the study of adsorption in HSE06+D4 (starting from r2SCAN's structures) gives the (001) surface of Zn2GeSe4 (I-42m) (slab: large) a CO adsorption energy (HSE06+D4) of -0.34 eV.
r2SCAN+rVV10 gives Sc7Ni2Te2 (Imm2) a heat of formation of -0.7 eV per atom.
r2SCAN+rVV10 gives Tl3(CO3)F (P2_1) a magnetization M of 0.0 μB/atom.
r2SCAN gives HfS (Fm-3m) a heat of formation of -1.2 eV per atom.
the study of a defect (r2SCAN, against HSE06's band edges) gives a substitutional As impurity at the S site (AsS) in HgZn3S4 (Pmn2_1) a ΔH_f of the defect at E_F = E_VBM + E_g/2 in its most favorable growth limit of 1.56 eV.
r2SCAN gives the (010) surface of Ba8Sr7CaBi8In8O48 (P1) (remark: may be polar) a specific surface energy of 1.1 J m-2.
r2SCAN+rVV10 gives Cu2HgGeTe3Se (Cm) a bulk modulus B_0 of 57 GPa.
r2SCAN gives the (010) surface of Ba(O2)2 (C2/c) a specific surface energy of 0.3 J m-2.
r2SCAN gives Ca6Ag2Hg (Immm) a magnetization M of 0.0 μB/atom.
r2SCAN+rVV10 predicts that Ag4CdGe2S7 (Cc) has a rigidity modulus of 14 GPa and a modulus of elasticity of 38 GPa.
r2SCANh gives rhombohedral BiFeO3 a calculated band gap of 3.2 eV.
r2SCAN gives CoNi6Al (Fm-3m) a bulk modulus B_0 of 209 GPa.
r2SCAN gives the (331) surface of Mn2FeSi (F-43m) a specific surface energy of 2.2 J m-2.
r2SCAN predicts that Y3NiTe (C2/m) has a bulk modulus B_0 of 58 GPa.
HSE06 gives Bi16O16(CO3)(SO3)7 (P1) a heat of formation of -1.2 eV per atom.
an estimate of Ce³⁺'s light (PBEsol ΔSCF and a learned potential's force constants) predicts that LuYO2(O2) (Cm) has a Ce(III) luminescence Stokes shift (est.) of 0.39 eV and an estimated bandwidth of each component of the Ce³⁺ emission doublet at room temperature of 291 meV.